Calculated properties

GaIn3SeTe3 in Immm / r²SCAN / volume 28 Å³/atom
GeLi2O3 in Cmc21 / rigid-ion Morse (force field) / volume 11 Å³/atom [lab value: volume = 10.66 Å³/atom (diffraction)]
Al3Ni in C2/m / GGA-PBEsol / volume 14 Å³/atom
H6Na2Pt in Fm-3m / PET-OMAD-S+D3(BJ) (machine-learned potential) / volume 10 Å³/atom
spinel AlCo2O4 / MACE-MPA-0 (machine-learned potential) / volume 10 Å³/atom
GeO2 in P63/mmc / r2SCAN+D3(BJ) / volume 21 Å³/atom [lab value: GeO2 (P42/mnm): volume = 9.26 Å³/atom (diffraction)]
CdSe5Zn4 in I-4m2 / Stillinger-Weber (force field) / volume 24 Å³/atom
AlCo2Nb in P4/mmm / r²SCAN / volume 13 Å³/atom
CHf3N2 in C2/m / PET-OMAD-S (machine-learned potential) / volume 12 Å³/atom
CGe3 in P3m1 / PET-OMat-S (machine-learned potential) / volume 18 Å³/atom
HfO8Ti3 in Immm / GGA-PBEsol / volume 11 Å³/atom
rock salt InN in Fm-3m / LAK / volume 13 Å³/atom [lab value: InN (P63mc): volume = 15.39 Å³/atom (diffraction)]
ilmenite-type O3TiZn in R-3 / rigid-ion Morse (force field) / volume 10 Å³/atom
S3Sb4Se3 in P2/m / optB88-vdW / volume 27 Å³/atom
Al4PSb3 in P-43m / GGA-PBEsol / volume 27 Å³/atom
ZnSiPAs in R3m / PET-OMat-S (machine-learned potential) / volume 21 Å³/atom